GGA-PBE run on orthorhombic RuSeTe(100) slab in Pmn21, thickness t = 5.9 Å finished: mean nearest-neighbour distance = 2.461 angstrom, z_max − z_min of the slab's atomic positions = 4.094 angstrom, shortest interatomic distance = 2.353 angstrom
GGA-PBEsol run on monoclinic MgCdZn3O5 in Cm finished: mixing energy relative to Mg2Zn3O5 and Cd2Zn3O5 in the Imm2 structure = -1.271 meV per atom
r2SCAN+D3(BJ) run on trigonal InGaAs2(11-20) slab in P3m1, thickness t = 8.4 Å finished: valence band maximum below the vacuum level = 5.38 eV
GGA-PBE run on orthorhombic RuFeCTe in Pmn21 finished: DOS within ~0.2 eV of EF = 0.789 states/eV per atom, spin polarisation in the vicinity of the Fermi level = -37.71 %, maximum spin magnetic moment on a single atom = 1.573 Bohr magnetons
DFT-LDA run on Nb (niobium), (110) film, approx. thickness 9 Å, Mo instead of the outermost Nb finished: DOS within ~0.2 eV of EF = 0.951 states/eV per atom
PBE+D3(BJ) run on monoclinic BiSbTe3 in C2/m, I at the Te position (next to 3 Sb), on 1 of 18 sublattice sites finished: lattice parameter a = 7.638 angstrom, b lattice parameter = 4.345 angstrom, lattice constant c = 19.91 angstrom, doped-site bond distance d_avg, averaged over the 3 nearest neighbours = 3.221 angstrom, lattice volume change on a per-atom basis = 1.103 %
GGA-PBEsol run on orthorhombic Hf3AlN in Cmcm finished: V/N = 16.3 Å^3/atom
GGA-PBE run on rhombohedral Al2PAs in R3m finished: V/N = 22.2 Å^3/atom
GGA-PBE run on CuO (cupric oxide), sheet finished: E_vac − EF = 4.75 eV
PBE+D3(BJ) run on HfSeTe in P3m1, neutral Hf vacancy, 27-atom cell finished: DOS within ~0.4 eV of EF = 0.323 states/eV per atom
DFT-LDA run on hexagonal NbSe2 (niobium diselenide) in P63/mmc, sheet, 1 ML finished: E_vac − EF = 5.78 eV; vs experiment: NbSe2 (P63/mmc): work function = 5.9 eV
HSE06@PBE run on monoclinic Ge2SSe in Pm, sheet, 2 layers thick finished: calculated bandgap energy = 1.73 eV; vs experiment: bulk Ge2SSe (alloy, Pnma): band gap = 1.38 eV (polarised absorption and photoreflectance)